Relaxed structures from a DFT study of Ca on Ge's site in GeO2 (P42/mnm)

They can include metastable forms and reference structures, such as a clean host or a free molecule. Learned potentials proposed many of the starting structures, and made any amorphous part.

A periodic cell (CaGe31O64, charge -2), relaxed in r2SCAN with forces of up to 0.41 eV/Å left:
96
Lattice="0 8.8233 -5.7402 8.8233 0 -5.7402 -8.8233 0 -5.7402" pbc="T T T"
O 0.936 7.88 -15.543
O -1.37 7.457 -14.337
O 0.85 3.553 -12.925
O -0.859 5.271 -12.909
Ge -2.206 6.619 -12.916
Ge 2.211 6.611 -12.913
O -3.555 7.963 -12.908
O 0.863 7.959 -12.882
O 5.269 7.972 -12.926
O -1.346 3.051 -11.482
Ge -0.003 4.393 -11.482
O 1.356 5.742 -11.483
O -3.066 5.757 -11.483
O 7.336 7.344 -11.483
O -5.777 7.481 -11.483
O -1.353 7.473 -11.482
O 3.08 7.468 -11.483
Ge -4.431 8.822 -11.483
O -3.554 3.554 -10.055
O -5.268 5.271 -10.055
O -0.859 5.271 -10.056
Ge 2.212 6.612 -10.052
O -3.556 7.963 -10.056
O 0.863 7.959 -10.083
Ge -2.199 2.199 -10.018
Ge 2.235 2.237 -10.045
O 0.85 3.553 -10.04
O 5.268 3.555 -10.041
O 3.556 5.27 -10.041
Ge -6.624 6.623 -10.018
Ge -2.206 6.618 -10.05
Ge 6.588 6.589 -10.047
O 5.268 7.972 -10.039
O -0.938 0.94 -9.808
Ge -0.002 0 -8.587
O -3.133 1.391 -8.582
O 1.368 1.367 -8.598
O 5.691 1.391 -8.643
O -5.748 3.078 -8.624
O -1.392 3.134 -8.582
O 3.075 3.078 -8.601
O 7.432 3.133 -8.643
Ge -4.411 4.412 -8.614
Ge 0 4.412 -8.613
Ge 4.412 4.412 -8.612
O -7.43 5.688 -8.581
O -3.076 5.747 -8.623
O 1.394 5.688 -8.644
O 5.748 5.747 -8.601
O -5.692 7.433 -8.582
O 3.131 7.433 -8.643
O -1.371 7.457 -8.629
O 0.935 7.879 -7.421
O -5.27 0.853 -7.186
O 3.553 0.86 -7.168
Ge -6.588 2.237 -7.18
Ge -2.213 2.213 -7.174
Ge 2.204 2.205 -7.177
Ge 6.624 2.199 -7.206
O -3.556 3.554 -7.184
O 0.858 3.553 -7.168
O 5.269 3.554 -7.171
O -5.268 5.27 -7.184
O -0.85 5.272 -7.186
O 3.555 5.271 -7.17
Ge -2.235 6.59 -7.178
Ge 2.199 6.623 -7.207
O -0.865 0.866 -7.142
Ge -0.001 0 -5.742
Ge 4.43 0.002 -5.742
O 5.772 1.345 -5.742
O -3.081 1.356 -5.743
O 1.352 1.352 -5.742
O -7.338 1.486 -5.743
O -5.705 3.12 -5.742
O -1.357 3.082 -5.743
O 3.065 3.067 -5.743
Ge -4.412 4.413 -5.742
Ge 0.001 4.431 -5.743
Ge 4.412 4.411 -5.742
O -3.118 5.704 -5.742
O 1.346 5.772 -5.742
Ca 0.006 8.82 -5.742
O -5.27 0.853 -4.3
O -0.864 0.866 -4.342
O 3.553 0.86 -4.316
Ge -2.213 2.213 -4.312
Ge 2.205 2.206 -4.309
O 0.858 3.553 -4.316
O -0.851 5.271 -4.299
Ge -4.413 0.001 -2.872
Ge -0.001 0.001 -2.897
Ge 4.411 0.001 -2.872
O 1.368 1.368 -2.887
Ge -0.001 4.412 -2.872
O -0.939 0.939 -1.676

A periodic cell (CaGe31O64), relaxed in r2SCAN with forces of up to 0.34 eV/Å left:
96
Lattice="0 8.8233 -5.7402 8.8233 0 -5.7402 -8.8233 0 -5.7402" pbc="T T T"
O 0.939 7.879 -15.537
O -1.366 7.46 -14.342
O 0.858 3.558 -12.924
O -0.861 5.269 -12.912
Ge -2.207 6.617 -12.912
Ge 2.21 6.614 -12.91
O -3.556 7.962 -12.911
O 0.864 7.958 -12.881
O 5.265 7.965 -12.925
O -1.34 3.046 -11.483
Ge -0.001 4.4 -11.482
O 1.353 5.744 -11.483
O -3.068 5.755 -11.482
O 7.336 7.342 -11.482
O -5.782 7.487 -11.483
O -1.352 7.473 -11.482
O 3.079 7.471 -11.483
O -3.555 3.554 -10.055
O -5.269 5.271 -10.055
O -0.861 5.27 -10.053
Ge -2.207 6.617 -10.053
Ge 2.21 6.614 -10.055
O -3.557 7.961 -10.054
O 0.865 7.958 -10.084
Ge -2.21 2.21 -10.02
Ge 2.242 2.244 -10.043
O 0.857 3.557 -10.04
O 5.27 3.553 -10.039
O 3.554 5.271 -10.04
Ge -6.613 6.613 -10.02
Ge 6.58 6.581 -10.044
O 5.265 7.965 -10.04
O -0.94 0.941 -9.802
Ge -0.001 0.001 -8.571
O -3.126 1.385 -8.585
O 1.364 1.364 -8.603
O 5.698 1.385 -8.641
O -5.748 3.077 -8.627
O -1.386 3.127 -8.585
O 3.075 3.077 -8.598
O 7.438 3.125 -8.641
Ge -4.412 4.412 -8.614
Ge 0 4.412 -8.612
Ge 4.411 4.412 -8.611
O -7.437 5.696 -8.584
O -3.076 5.747 -8.626
O 1.387 5.696 -8.641
O 5.747 5.747 -8.598
O -5.698 7.439 -8.584
O 3.125 7.439 -8.641
O -1.367 7.461 -8.622
O 0.938 7.879 -7.427
O -5.266 0.859 -7.185
O 3.555 0.863 -7.172
Ge -6.58 2.244 -7.182
Ge -2.211 2.211 -7.171
Ge 2.205 2.206 -7.173
Ge 6.613 2.21 -7.204
O -3.554 3.553 -7.185
O 0.86 3.554 -7.172
O 5.269 3.554 -7.171
O -5.27 5.271 -7.185
O -0.857 5.268 -7.185
O 3.555 5.27 -7.17
Ge -2.243 6.581 -7.181
Ge 2.21 6.612 -7.205
O -0.866 0.867 -7.141
Ge -4.425 0.001 -5.743
Ge 0 0 -5.742
Ge 4.424 0.001 -5.742
O 5.778 1.339 -5.742
O -3.079 1.353 -5.743
O 1.351 1.351 -5.742
O -7.338 1.487 -5.743
O -5.704 3.121 -5.742
O -1.354 3.08 -5.743
O 3.067 3.069 -5.743
Ge -4.412 4.412 -5.742
Ge 0 4.425 -5.743
Ge 4.412 4.411 -5.742
O -3.119 5.703 -5.742
O 1.339 5.778 -5.742
Ca 0.005 8.82 -5.742
O -5.266 0.859 -4.3
O -0.866 0.867 -4.344
O 3.555 0.862 -4.314
Ge -2.211 2.211 -4.316
Ge 2.206 2.206 -4.313
O 0.86 3.555 -4.313
O -0.858 5.267 -4.3
Ge -4.412 0.001 -2.872
Ge -0.001 0.001 -2.913
Ge 4.411 0.001 -2.872
O 1.364 1.365 -2.881
Ge -0.001 4.412 -2.872
O -0.941 0.941 -1.682

A periodic cell (CaGe31O64, atomic moments summing to 1.7 μB), relaxed in r2SCAN with forces of up to 0.30 eV/Å left:
96
Lattice="0 8.8233 -5.7402 8.8233 0 -5.7402 -8.8233 0 -5.7402" pbc="T T T"
O 0.94 7.88 -15.53
O -1.361 7.465 -14.344
Ge 0.002 8.821 -14.293
O 0.854 3.554 -12.925
O -0.859 5.272 -12.912
Ge -2.209 6.616 -12.911
Ge 2.215 6.608 -12.908
O -3.553 7.964 -12.912
O 0.868 7.955 -12.876
O 5.27 7.97 -12.926
O -1.338 3.042 -11.482
Ge 0 4.399 -11.482
O 1.356 5.742 -11.482
O -3.068 5.755 -11.483
O -5.786 7.488 -11.483
O -1.351 7.474 -11.482
O 3.082 7.468 -11.483
O -3.558 3.557 -10.054
O -5.267 5.268 -10.055
O -0.859 5.272 -10.052
Ge -2.208 6.615 -10.054
Ge 2.214 6.61 -10.058
O -3.553 7.964 -10.053
O 0.866 7.957 -10.087
Ge -2.222 2.222 -10.023
Ge 2.245 2.246 -10.047
O 0.853 3.554 -10.038
O 5.268 3.555 -10.039
O 3.554 5.27 -10.038
Ge -6.604 6.604 -10.021
Ge 6.578 6.579 -10.048
O 5.269 7.97 -10.038
O -0.94 0.943 -9.791
O -3.122 1.386 -8.586
O 1.359 1.36 -8.604
O 5.7 1.387 -8.64
O -5.75 3.075 -8.626
O -1.387 3.123 -8.587
O 3.073 3.075 -8.598
O 7.436 3.123 -8.64
Ge -4.413 4.413 -8.613
Ge 0 4.412 -8.612
Ge 4.413 4.411 -8.612
O -7.436 5.699 -8.585
O -3.074 5.75 -8.626
O 1.388 5.701 -8.639
O 5.749 5.75 -8.599
O -5.7 7.437 -8.585
O 3.121 7.437 -8.639
O -1.361 7.464 -8.621
O 0.939 7.879 -7.438
O -5.271 0.855 -7.186
O 3.552 0.86 -7.172
Ge -6.579 2.246 -7.177
Ge -2.215 2.215 -7.168
Ge 2.208 2.208 -7.171
Ge 6.605 2.219 -7.203
O -3.555 3.555 -7.187
O 0.858 3.552 -7.172
O 5.267 3.556 -7.17
O -5.269 5.269 -7.186
O -0.854 5.271 -7.186
O 3.558 5.267 -7.17
Ge -2.246 6.579 -7.177
Ge 2.222 6.601 -7.202
O -0.867 0.868 -7.138
Ge -4.426 0.002 -5.743
Ge 0 0 -5.742
Ge 4.425 0 -5.742
O 5.782 1.337 -5.742
O -3.083 1.356 -5.743
O 1.35 1.35 -5.742
O -7.342 1.484 -5.742
O -5.703 3.122 -5.742
O -1.357 3.083 -5.744
O 3.068 3.068 -5.742
Ge -4.412 4.412 -5.742
Ge -0.001 4.425 -5.743
Ge 4.412 4.411 -5.742
O -3.121 5.702 -5.742
O 1.337 5.783 -5.743
O -1.483 7.344 -5.742
Ca 0.004 8.821 -5.742
O -5.271 0.855 -4.299
O -0.869 0.87 -4.35
O 3.552 0.86 -4.313
Ge -2.216 2.216 -4.318
Ge 2.208 2.208 -4.314
O 0.859 3.552 -4.313
O -0.854 5.271 -4.299
Ge -4.412 0.001 -2.872
Ge -0.005 0.005 -2.932
Ge 4.411 0.001 -2.872
O 1.36 1.359 -2.88
Ge -0.001 4.412 -2.872
O -0.941 0.94 -1.69

A periodic cell (CaGe31O64, charge -1, atomic moments summing to 0.9 μB), relaxed in r2SCAN with forces of up to 0.39 eV/Å left:
96
Lattice="0 8.8233 -5.7402 8.8233 0 -5.7402 -8.8233 0 -5.7402" pbc="T T T"
O 0.938 7.88 -15.539
O -1.367 7.459 -14.341
O 0.854 3.556 -12.925
O -0.86 5.27 -12.911
Ge -2.206 6.618 -12.913
Ge 2.211 6.612 -12.91
O -3.556 7.963 -12.91
O 0.865 7.957 -12.88
O 5.267 7.968 -12.925
O -1.342 3.048 -11.483
Ge -0.001 4.397 -11.482
O 1.354 5.742 -11.483
O -3.067 5.756 -11.483
O 7.337 7.342 -11.482
O -5.78 7.484 -11.483
O -1.352 7.473 -11.482
O 3.08 7.47 -11.483
O -3.555 3.554 -10.055
O -5.268 5.27 -10.055
O -0.86 5.27 -10.054
Ge -2.206 6.618 -10.052
Ge 2.211 6.612 -10.055
O -3.556 7.963 -10.054
O 0.865 7.958 -10.085
Ge -2.207 2.208 -10.02
Ge 2.24 2.242 -10.043
O 0.853 3.555 -10.04
O 5.268 3.554 -10.04
O 3.555 5.27 -10.04
Ge -6.616 6.615 -10.019
Ge 6.582 6.583 -10.044
O 5.267 7.968 -10.04
O -0.939 0.941 -9.804
Ge -0.001 0.001 -8.573
O -3.128 1.388 -8.584
O 1.366 1.365 -8.601
O 5.696 1.388 -8.642
O -5.748 3.077 -8.627
O -1.389 3.129 -8.583
O 3.075 3.077 -8.598
O 7.435 3.128 -8.642
Ge -4.412 4.412 -8.614
Ge 0 4.412 -8.612
Ge 4.411 4.412 -8.612
O -7.434 5.694 -8.583
O -3.076 5.747 -8.626
O 1.39 5.694 -8.642
O 5.748 5.748 -8.598
O -5.696 7.436 -8.584
O 3.127 7.436 -8.642
O -1.368 7.459 -8.625
O 0.938 7.88 -7.426
O -5.268 0.856 -7.185
O 3.554 0.861 -7.17
Ge -6.583 2.242 -7.181
Ge -2.213 2.213 -7.171
Ge 2.205 2.206 -7.174
Ge 6.616 2.207 -7.205
O -3.556 3.554 -7.185
O 0.859 3.554 -7.17
O 5.268 3.554 -7.171
O -5.268 5.27 -7.185
O -0.854 5.27 -7.185
O 3.555 5.27 -7.17
Ge -2.241 6.583 -7.18
Ge 2.207 6.615 -7.206
O -0.866 0.867 -7.14
Ge -4.427 0 -5.742
Ge 0 0 -5.742
Ge 4.426 0.001 -5.742
O 5.776 1.341 -5.742
O -3.081 1.355 -5.743
O 1.351 1.351 -5.742
O -7.338 1.486 -5.742
O -5.705 3.12 -5.742
O -1.356 3.082 -5.743
O 3.066 3.068 -5.743
Ge -4.412 4.412 -5.742
Ge 0 4.427 -5.743
Ge 4.412 4.411 -5.742
O -3.118 5.704 -5.742
O 1.341 5.777 -5.742
Ca 0.004 8.82 -5.742
O -5.268 0.856 -4.3
O -0.866 0.867 -4.344
O 3.554 0.861 -4.314
Ge -2.213 2.213 -4.315
Ge 2.205 2.206 -4.312
O 0.859 3.554 -4.314
O -0.855 5.269 -4.3
Ge -4.412 0.001 -2.872
Ge -0.001 0 -2.911
Ge 4.411 0.001 -2.872
O 1.365 1.366 -2.884
Ge 0 4.412 -2.872
O -0.94 0.94 -1.681

A periodic cell (CaGe77O156, charge -2), relaxed in r2SCAN:
234
Lattice="0 13.235 2.8701 -13.235 0 2.8701 8.8233 4.4117 11.4803" pbc="T T T"
O -5.28 0.858 1.43
O -0.858 5.279 1.43
Ge -2.196 2.195 1.467
O -0.935 0.936 1.675
O -7.48 1.355 2.87
O -3.141 1.396 2.908
O 1.374 1.375 2.881
O -11.746 1.489 2.87
O -10.093 3.142 2.869
O -5.754 3.064 2.872
O -1.397 3.141 2.908
Ge -8.797 4.439 2.87
Ge -4.406 4.406 2.87
Ge -0.01 4.42 2.875
O -7.467 5.768 2.87
O -3.064 5.754 2.872
O 1.351 5.762 2.874
O -5.768 7.467 2.87
O -1.355 7.48 2.87
Ge -4.438 8.797 2.87
Ge -0.001 8.84 2.87
O -3.141 10.093 2.871
O -1.49 11.748 2.871
O -9.656 0.869 4.321
Ge -10.989 2.248 4.302
Ge -6.623 2.209 4.307
Ge -2.208 2.207 4.31
Ge 2.205 2.206 4.302
O -12.369 3.581 4.323
O -7.936 3.579 4.316
O -3.563 3.563 4.319
O 0.858 3.564 4.311
O -9.658 5.303 4.314
O -5.276 5.276 4.301
O -0.849 5.295 4.315
Ge -11.029 6.618 4.305
Ge -6.622 6.621 4.312
Ge -2.209 6.623 4.307
Ge 2.202 6.623 4.305
O -3.58 7.935 4.316
O -7.967 7.966 4.306
O 0.855 7.959 4.301
O -9.683 9.683 4.309
O -5.303 9.658 4.314
O -0.868 9.656 4.321
Ge -6.619 11.028 4.306
Ge -2.248 10.99 4.303
O -3.582 12.369 4.323
O 0.933 12.298 4.548
O -10.15 3.087 5.748
O -5.757 3.063 5.743
O -1.353 3.072 5.747
O 3.065 3.062 5.735
Ge -8.817 4.425 5.741
Ge -4.417 4.417 5.735
Ge -0.002 4.417 5.741
O -7.476 5.768 5.746
O -3.063 5.757 5.743
O 1.346 5.762 5.74
O -10.174 7.484 5.742
O -5.768 7.476 5.746
O -1.353 7.478 5.747
O 3.059 7.48 5.741
Ge -8.831 8.83 5.742
Ge -4.425 8.816 5.742
Ge 0.006 8.819 5.745
O -3.087 10.15 5.748
O -11.898 10.189 5.74
O -7.484 10.173 5.742
O -10.191 11.899 5.74
O -5.762 11.884 5.744
Ca -13.232 13.233 5.74
Ge -8.841 13.236 5.74
Ge -4.421 13.245 5.745
O 1.396 10.094 5.778
O -1.376 11.862 5.752
Ge -0.001 13.236 5.771
Ge -6.619 2.206 7.176
Ge -2.206 2.206 7.175
O -7.961 3.561 7.177
O -3.555 3.555 7.166
O 0.861 3.557 7.172
O 5.262 3.553 7.168
O -9.68 5.28 7.177
O -5.274 5.274 7.165
O -0.854 5.273 7.178
O 3.53 5.258 7.166
Ge -6.625 6.624 7.179
Ge -2.206 6.619 7.176
Ge 2.205 6.617 7.175
O 0.845 7.942 7.185
O -7.971 7.971 7.177
O -3.562 7.961 7.178
O -9.686 9.687 7.172
O -5.279 9.681 7.177
O -0.859 9.674 7.183
O 3.559 9.676 7.196
Ge -11.041 11.04 7.206
Ge -6.624 11.033 7.176
Ge -2.206 11.031 7.172
Ge 2.207 11.027 7.18
O -7.96 12.38 7.171
O -3.565 12.377 7.181
O 0.861 12.373 7.222
O -5.295 14.084 7.185
O -0.862 14.097 7.222
O -5.763 3.059 8.602
O -1.339 3.059 8.603
O 3.065 3.059 8.604
Ge -8.827 4.414 8.608
Ge -4.412 4.413 8.593
Ge 0.005 4.41 8.61
Ge 4.407 4.418 8.605
O -7.485 5.766 8.604
O -3.059 5.762 8.601
O 1.35 5.758 8.61
O 5.684 5.806 8.573
O -5.766 7.485 8.604
O -1.35 7.477 8.616
O 3.068 7.471 8.61
Ge -8.836 8.835 8.611
Ge -4.414 8.827 8.608
Ge 0.002 8.82 8.612
Ge 4.424 8.811 8.609
O -7.48 10.176 8.611
O -3.062 10.17 8.605
O 1.354 10.161 8.617
O -10.096 11.84 8.648
O -5.762 11.889 8.611
O -1.353 11.885 8.619
O 3.073 11.881 8.617
Ge -8.819 13.229 8.615
Ge -4.417 13.237 8.611
Ge 0 13.234 8.627
Ge 4.415 13.233 8.612
O -7.477 14.588 8.617
O -3.073 14.588 8.617
O 1.35 14.588 8.619
O -3.55 3.55 9.999
O 0.884 3.563 10.035
O -5.273 5.274 9.999
O -0.847 5.27 10.039
O 3.547 5.267 10.049
Ge -6.619 6.619 10.041
Ge -2.206 6.616 10.048
Ge 2.212 6.614 10.045
Ge 6.629 6.606 10.015
O -7.971 7.971 10.025
O -3.553 7.973 10.038
O 0.867 7.966 10.043
O 5.275 7.96 10.049
O -5.257 9.705 10.036
O -0.85 9.686 10.043
O 3.559 9.676 10.044
Ge -6.617 11.03 10.046
Ge -2.206 11.027 10.045
Ge 2.213 11.022 10.041
O -3.558 12.373 10.042
O 5.268 12.367 10.044
O -5.273 14.089 10.049
O 3.549 14.085 10.043
Ge 2.207 15.44 10.044
O -7.942 12.389 10.055
O 0.863 12.372 10.055
O -9.674 14.094 10.052
O -0.856 14.092 10.055
O -5.807 7.551 11.443
Ge -4.411 4.411 11.45
Ge 0.009 4.402 11.475
Ge 4.428 4.411 11.481
O 5.778 5.748 11.481
O -3.036 5.785 11.469
O 1.35 5.763 11.476
O -1.325 7.497 11.472
O 3.072 7.474 11.478
O 7.486 7.458 11.481
Ge -4.418 8.828 11.476
Ge 0.013 8.83 11.479
Ge 4.419 8.816 11.479
O -7.471 10.167 11.48
O -3.059 10.169 11.474
O 1.357 10.171 11.475
O 5.762 10.163 11.478
O -5.758 11.885 11.48
O -1.349 11.89 11.478
O 3.064 11.879 11.475
Ge -4.41 13.23 11.48
Ge 0.005 13.229 11.485
Ge 4.405 13.222 11.479
O -7.477 14.584 11.486
O -3.059 14.574 11.473
O 1.345 14.584 11.477
O 5.738 14.56 11.473
O -5.346 5.346 12.675
O -0.831 5.278 12.898
Ge 2.207 6.618 12.915
Ge -2.164 6.657 12.918
O -3.543 7.991 12.899
O 0.891 7.988 12.907
O 5.272 7.963 12.912
O -5.267 9.688 12.92
O -0.832 9.711 12.904
O 3.555 9.681 12.915
Ge -6.614 11.024 12.916
Ge -2.203 11.024 12.914
Ge 2.21 11.026 12.909
Ge 6.617 11.028 12.915
O 5.247 12.344 12.907
O -3.564 12.351 12.905
O 0.864 12.37 12.92
O -5.27 14.083 12.91
O -0.848 14.083 12.902
O 3.524 14.067 12.905
O 7.957 14.067 12.898
Ge -6.617 15.441 12.919
Ge -2.204 15.439 12.91
Ge 2.211 15.437 12.914
Ge 6.577 15.4 12.919
O 5.243 16.778 12.899
O -5.763 11.885 14.347
O -1.348 11.892 14.348
Ge -4.402 13.227 14.345
O -3.014 14.505 14.312
O 1.343 14.583 14.348
O -1.271 16.25 14.312
O -5.787 16.272 14.339
Ge -4.411 8.807 14.351
O -3.057 10.167 14.35
Ge -0.006 13.241 14.351
O 3.068 16.291 14.351
O -3.477 16.709 15.543
O -3.554 12.367 15.791
Ge -2.215 15.45 15.754
O 0.867 16.788 15.791

A periodic cell (CaGe31O64, charge -2), relaxed in HSE06:
96
Lattice="0 8.8233 -5.7402 8.8233 0 -5.7402 -8.8233 0 -5.7402" pbc="T T T"
O 0.927 7.892 -15.544
O -1.379 7.447 -14.337
O 0.848 3.56 -12.924
O -0.858 5.263 -12.909
Ge -2.206 6.618 -12.917
Ge 2.212 6.611 -12.913
O -3.563 7.965 -12.909
O 0.857 7.966 -12.88
O 5.262 7.975 -12.925
O -1.339 3.036 -11.483
Ge -0.004 4.394 -11.482
O 1.359 5.748 -11.482
O -3.062 5.761 -11.482
O -5.791 7.487 -11.483
O -1.36 7.465 -11.483
O 3.074 7.465 -11.483
Ge -4.431 8.82 -11.483
O -3.555 3.555 -10.055
O -5.268 5.27 -10.055
O -0.858 5.263 -10.056
Ge 2.212 6.611 -10.053
Ge 6.584 6.585 -10.05
O -3.563 7.965 -10.056
O 0.857 7.966 -10.085
Ge -2.188 2.188 -10.015
Ge 2.238 2.24 -10.05
O 0.847 3.56 -10.04
O 5.265 3.558 -10.038
O 3.559 5.266 -10.038
Ge -6.635 6.635 -10.015
Ge -2.206 6.618 -10.048
O 5.262 7.975 -10.04
O -0.928 0.93 -9.807
Ge -0.001 0.001 -8.586
O -3.122 1.389 -8.58
O 1.377 1.377 -8.597
O 5.701 1.389 -8.645
O -5.751 3.075 -8.621
O -1.39 3.123 -8.58
O 3.073 3.075 -8.604
O 7.434 3.123 -8.645
Ge -4.412 4.412 -8.614
Ge 0 4.412 -8.613
Ge 4.411 4.412 -8.611
O -7.434 5.7 -8.58
O -3.074 5.75 -8.62
O 1.39 5.699 -8.645
O 5.75 5.75 -8.604
O -5.701 7.435 -8.58
O -1.379 7.447 -8.629
O 3.122 7.435 -8.645
O 0.927 7.892 -7.421
O -5.263 0.85 -7.185
O 3.562 0.859 -7.169
Ge -6.585 2.24 -7.175
Ge -2.213 2.213 -7.173
Ge 2.205 2.206 -7.177
Ge 6.635 2.188 -7.21
O -3.559 3.558 -7.187
O 0.858 3.562 -7.169
O 5.268 3.555 -7.17
O -5.265 5.266 -7.187
O -0.848 5.265 -7.185
O 3.555 5.27 -7.17
Ge -2.239 6.586 -7.175
Ge 2.188 6.635 -7.21
O -0.858 0.859 -7.14
Ge 0 0 -5.742
Ge 4.43 0.004 -5.742
O 5.788 1.339 -5.742
O -3.075 1.359 -5.742
O 1.359 1.359 -5.742
O -7.332 1.492 -5.742
O -5.699 3.127 -5.742
O -1.36 3.076 -5.742
O 3.062 3.063 -5.742
Ge -4.412 4.412 -5.742
Ge 0.003 4.431 -5.742
Ge 4.412 4.412 -5.742
O -3.124 5.698 -5.742
O 1.338 5.788 -5.742
O -1.493 7.335 -5.742
Ca 0.003 8.821 -5.742
O -5.263 0.849 -4.3
O -0.858 0.859 -4.345
O 3.562 0.859 -4.316
Ge -2.213 2.213 -4.312
Ge 2.205 2.206 -4.308
O 0.858 3.562 -4.316
O -0.848 5.264 -4.3
Ge -4.412 0.001 -2.872
Ge -0.001 0.001 -2.899
Ge 4.411 0.001 -2.872
O 1.377 1.377 -2.888
Ge 0 4.412 -2.872
O -0.929 0.929 -1.678

A periodic cell (CaGe31O64, charge -1, net moment 1 μB), relaxed in HSE06 with forces of up to 0.11 eV/Å left:
96
Lattice="0 8.8233 -5.7402 8.8233 0 -5.7402 -8.8233 0 -5.7402" pbc="T T T"
O 0.937 7.886 -15.528
O -1.37 7.487 -14.353
Ge 0.08 8.743 -14.243
O 0.842 3.563 -12.923
O -0.859 5.273 -12.912
Ge -2.209 6.627 -12.916
Ge 2.236 6.587 -12.904
O -3.561 7.97 -12.916
O 5.26 7.982 -12.923
O 0.885 7.938 -12.831
O 1.474 1.503 -11.477
O -1.339 3.03 -11.47
Ge 0.004 4.406 -11.483
O 1.37 5.74 -11.477
O -3.07 5.766 -11.486
O 7.32 7.35 -11.478
O -5.797 7.493 -11.485
O -1.36 7.468 -11.482
O 3.083 7.454 -11.477
Ge -4.43 8.822 -11.487
Ge 4.417 8.819 -11.483
Ge 2.252 2.247 -10.059
O -3.589 3.589 -10.061
O -5.275 5.276 -10.059
O -0.865 5.26 -10.057
Ge 2.217 6.606 -10.051
Ge 6.576 6.571 -10.06
O -3.568 7.968 -10.059
O 0.858 7.965 -10.077
Ge -2.298 2.299 -10.042
O 0.85 3.559 -10.043
O 5.272 3.551 -10.038
O 3.568 5.256 -10.04
Ge -6.621 6.621 -10.014
Ge -2.213 6.622 -10.049
O 5.264 7.973 -10.043
O -0.944 0.94 -9.771
O -3.086 1.369 -8.615
O 1.337 1.37 -8.612
O 5.705 1.386 -8.644
O -5.753 3.083 -8.623
O -1.371 3.088 -8.615
O 3.066 3.064 -8.605
O 7.437 3.119 -8.644
Ge -4.43 4.43 -8.604
Ge 0.012 4.424 -8.62
Ge 4.417 4.407 -8.616
O -7.431 5.7 -8.576
O 1.395 5.698 -8.648
O -3.082 5.752 -8.623
O 5.76 5.758 -8.605
O -5.7 7.431 -8.576
O -1.382 7.45 -8.629
O 3.125 7.429 -8.647
Ge 4.399 8.811 -8.62
O 0.935 7.886 -7.44
O -5.257 0.856 -7.193
O 3.55 0.86 -7.172
Ge -6.592 2.241 -7.181
Ge -2.202 2.203 -7.178
Ge 2.196 2.209 -7.176
Ge 6.642 2.181 -7.217
O -3.549 3.548 -7.204
O 0.853 3.56 -7.176
O 5.267 3.556 -7.169
O -5.259 5.259 -7.176
O -0.855 5.259 -7.193
O 3.551 5.273 -7.185
Ge -2.241 6.592 -7.18
Ge 2.191 6.632 -7.213
O -0.836 0.837 -7.144
O -3.067 1.355 -5.753
O -1.355 3.067 -5.753
Ge 4.388 4.435 -5.763
O -3.117 5.691 -5.75
Ca 0.053 8.77 -5.756
Ge 0 0.001 -5.714
O 5.793 1.34 -5.73
O 1.356 1.36 -5.741
O -5.692 3.118 -5.75
O 3.057 3.07 -5.746
Ge -4.398 4.398 -5.742
Ge 0.001 4.431 -5.747
O 1.331 5.797 -5.745
O -5.267 0.851 -4.303
O -0.861 0.861 -4.336
O 3.564 0.865 -4.317
Ge -2.211 2.211 -4.316
Ge 2.201 2.213 -4.308
O 0.855 3.567 -4.319
O -0.85 5.268 -4.302
Ge -4.412 0.002 -2.873
Ge -0.004 0.004 -2.897
O 1.374 1.381 -2.888
Ge -0.002 4.412 -2.874
O -0.922 0.922 -1.654

A periodic cell (CaGe31O64, net moment 2 μB), relaxed in HSE06 with forces of up to 0.17 eV/Å left:
96
Lattice="0 8.8233 -5.7402 8.8233 0 -5.7402 -8.8233 0 -5.7402" pbc="T T T"
O 0.928 7.897 -15.553
O -1.368 7.481 -14.352
Ge 0.078 8.746 -14.249
O 0.846 3.561 -12.922
O -0.859 5.265 -12.909
Ge -2.205 6.62 -12.914
Ge 2.232 6.591 -12.901
O -3.565 7.963 -12.914
O 5.263 7.977 -12.922
O 0.885 7.938 -12.841
O -1.328 3.016 -11.468
Ge 0.008 4.406 -11.479
O 1.364 5.749 -11.467
O -3.067 5.757 -11.482
O -5.807 7.494 -11.497
O -1.359 7.466 -11.483
O 3.074 7.459 -11.467
Ge 4.417 8.816 -11.479
Ge 2.254 2.241 -10.059
O -5.276 5.275 -10.06
O -0.861 5.259 -10.051
Ge -2.204 6.619 -10.051
Ge 6.583 6.569 -10.059
O -3.558 7.966 -10.056
O 0.836 7.987 -10.073
Ge -2.293 2.293 -10.038
O -3.583 3.583 -10.046
O 0.859 3.567 -10.034
O 5.265 3.558 -10.046
O 3.556 5.267 -10.02
Ge -6.625 6.626 -10.006
Ge 2.208 6.615 -10.045
O 5.256 7.964 -10.034
O -0.947 0.943 -9.748
O -3.086 1.371 -8.612
O 1.342 1.368 -8.612
O 5.707 1.387 -8.647
O -5.764 3.073 -8.62
O -1.372 3.087 -8.612
O 3.073 3.061 -8.605
O 7.437 3.116 -8.647
Ge -4.434 4.434 -8.601
Ge 0 4.412 -8.612
Ge 4.433 4.39 -8.624
O -7.437 5.708 -8.578
O 1.371 5.737 -8.613
O -3.074 5.763 -8.62
O 5.763 5.751 -8.605
O -5.708 7.437 -8.578
O -1.343 7.456 -8.613
O 3.085 7.453 -8.612
O 0.946 7.881 -7.477
O -0.837 0.837 -7.152
O -5.257 0.861 -7.191
O 3.558 0.858 -7.168
Ge -2.209 2.21 -7.179
Ge 2.204 2.205 -7.174
Ge 6.625 2.198 -7.219
Ge -6.584 2.254 -7.166
O 5.275 3.549 -7.165
O -3.557 3.557 -7.205
O 0.86 3.565 -7.174
O 3.583 5.24 -7.178
O -5.266 5.266 -7.179
O -0.86 5.257 -7.191
Ge 2.293 6.53 -7.186
Ge -2.255 6.583 -7.167
O -3.075 1.365 -5.758
O -1.364 3.075 -5.758
O 1.328 5.808 -5.757
Ge -4.418 0.008 -5.745
Ge 0 0 -5.742
O 5.806 1.329 -5.728
O 1.358 1.359 -5.742
O -7.342 1.482 -5.742
O -5.696 3.129 -5.742
O 3.067 3.067 -5.742
Ge -4.412 4.412 -5.742
Ge -0.009 4.418 -5.745
Ge 4.412 4.412 -5.742
O -3.129 5.696 -5.742
O -1.483 7.341 -5.743
O -0.887 0.886 -4.384
O -5.264 0.847 -4.303
O 3.564 0.861 -4.311
Ge -2.234 2.234 -4.324
Ge 2.205 2.204 -4.311
O 0.858 3.558 -4.316
O -0.847 5.263 -4.303
Ge -0.079 0.079 -2.976
Ge -4.412 0 -2.873
Ge 4.411 0 -2.872
O 1.367 1.343 -2.873
Ge 0 4.412 -2.872
O -0.928 0.928 -1.673
Ca 0 -0.001 -0.002
